DFT results

crystal	space group	system	functional	remark	result	measured
Ag$_{2}$Al$_{2}$Se$_{3}$Te	C2	-	MN15	-	calculated band gap 3.5 eV	-
ZrV$_{4}$W	F$\bar{4}$3m	-	r2SCAN meta-GGA	doubtful	resistivity at 300 K 141 μΩ cm	-
Lu$_{2}$AsBi	R$\bar{3}$m	lattice parameters set to La$_{2}$AsBi values	optB86b-vdW	-	density of states within about 0.2 eV of the Fermi level 0.158 states/eV per atom; mean Fermi velocity 5.139 10⁵ m/s	-
MoPt$_{3}$Al$_{2}$	P4/mmm	lattice parameters set to MoRu$_{3}$Al$_{2}$ values	PBEsol+SOC	-	density of states within about 0.2 eV of the Fermi level 0.731 states/eV per atom; largest spin moment on one atom 0.176 μB; largest orbital moment on one atom, in size 0.005 μB	-
MgCu2SiS3Se	Cm	-	HSE06 hybrid DFT	-	lowest optical phonon at the zone centre (negative if imaginary) 76.65 cm⁻¹	-
Nb$_{2}$VRh	P4/mmm	-	OFR2	-	density of states within about 0.2 eV of the Fermi level 0.876 states/eV per atom; mean Fermi velocity 2.954 10⁵ m/s	-
PbTiO3	P21/m	+1.5% biaxial strain in the (100) plane	PET-OMAD-S (machine-learned potential)	-	volume 16 Å³ per atom	unstrained PbTiO3 (P4mm): volume 12.63 Å³/atom (diffraction)
Cu$_{2}$CdGeS$_{4}$	I$\bar{4}$2m	-	r2SCAN meta-GGA	-	hole mass (harmonic mean over directions) 0.360 m_e	-